Crystal & Space group & Case & Method & Result & measured \\
\hline
La$_2$CuTe$_4$ (lanthanum copper telluride) & P2$_1$ & - & r²SCAN+rVV10 & formation enthalpy -1.37 eV per atom & - \\
ZrSi$_2$O$_6$ (011) surface & C2/c & - & r²SCAN & γ$_{surf}$ 1.42 J/m^2 & - \\
Y2Co3Al9 & Cmcm & neutral Co vacancy, Co-rich & r²SCAN & E$_{form}$ 2.31 eV & - \\
Ag$_3$PbSe$_4$ (silver lead selenide) & I$\bar{4}$2m & - & r²SCAN+rVV10 & elastic shear modulus 9 GPa; Young's modulus 24 GPa & - \\
C15 KBi$_2$ & - & - & r²SCAN+rVV10 & density 7.17 g/cm³; energy relative to the most stable decomposition products -41 meV/atom; cohesive energy of the solid 2.36 eV per atom; density of states at the Fermi level 0.38 per eV per atom & - \\
IrSb$_6$O$_{12}$ & R$\bar{3}$ & - & HSE & theoretical band gap 1.30 eV & - \\
Hf$_4$AlSi (hafnium aluminum silicide) & I422 & - & r²SCAN & degree of elongation of the equilibrium particle shape 1; Wulff shape flatness 1.03; Wulff-shape surface energy Σγ_hkl A$_{hkl}$/ΣA_hkl 2.149 J/m^2; formation energy at a particle size of 5 nm -0.235 eV per atom; particle sphericity from the Wulff construction 0.96 & - \\
SrRhSi2 & P21/m & (102) surface & r²SCAN & γ$_{surf}$ 0.93 J/m^2 & - \\
intermetallic SrPd$_2$Zn$_9$ & I4$_1$/amd & - & r²SCAN & lowest formation energy of an A$_B$ + B$_A$ antisite defect pair 0.19 eV & - \\
chalcopyrite copper aluminium diselenide & I$\bar{4}$2d & - & HSE & volume 21.9 Å³ per atom & volume = 21.54 Å³/atom (diffraction) \\
rubidium lithium molybdate (RbLiMoO$_4$) & Cc & - & r²SCAN & volume 18.4 Å³ per atom & - \\
Ca16CrSi7O32 & P1 & - & r²SCAN & volume 12.4 Å³ per atom & - \\
intermetallic Na$_2$Ba$_2$Mg$_{15}$ (01$\bar{1}$2) surface & R$\bar{3}$m & - & r²SCAN+rVV10 & work function 3.21 eV & - \\
Ca$_3$Co$_2$O$_7$ (calcium cobalt oxide) & Cmc2$_1$ & - & r²SCAN+U & formation enthalpy -2.13 eV per atom & - \\
Li3W4O4(PO4)5 & Cc & - & r²SCAN+U & bulk modulus B$_0$ 66 GPa & - \\
AcAl12 & I4/mmm & (211) surface & r²SCAN & γ$_{surf}$ 0.95 J/m^2 & - \\